DFT results

DFT-PBEsol run on rock-salt beryllium monoxide finished: Poisson's ratio (Hill average) = 0.232; vs measured: BeO (hexagonal, P63mc): Poisson's ratio 0.26 (ceramic, 99.5% pure)
Stillinger-Weber (force field) run on HgZn4S2Te3 (space group Cm) finished: volume = 25.8 Å³/atom
SevenNet-0 (machine-learned potential) run on TiAl3-type VPt3, uniaxial strain ε = -1% along [001] finished: volume = 15.0 Å³/atom; vs measured: unstrained VPt3 (I4/mmm): volume 14.58 Å³/atom (diffraction)
PET-OMat-S+D3(BJ) (machine-learned potential) run on zirconium silicon sulfide (ZrSiS) (space group P4/nmm, no. 129), under biaxial strain of -3% in the (110) plane finished: lowest optical phonon at the zone centre (negative if imaginary) = 137.8 cm⁻¹
LDA+U run on CuCoP2O7 (space group C2), at 4 GPa (remark: doubtful) finished: net magnetic moment = 0.36 μB/atom
DFT-PBEsol run on Ba2ScTaO6 (space group P4/mmm), -0.5% uniaxial strain along [001] finished: volume = 13.8 Å³/atom
DFT (r2SCAN) run on sodium aluminum double tungstate (NaAlW2O8) (space group P-3m1, no. 164) finished: formation energy = -2.52 eV/atom
BEEF-vdW run on sodium hydroselenide (NaHSe) (space group P21/m, no. 11) finished: shear modulus (Hill average) = 8.30 GPa, Young's modulus (Hill average) = 21.65 GPa, Poisson's ratio (Hill average) = 0.304, longitudinal speed of sound in a polycrystal = 3.229 km/s, transverse speed of sound in a polycrystal = 1.714 km/s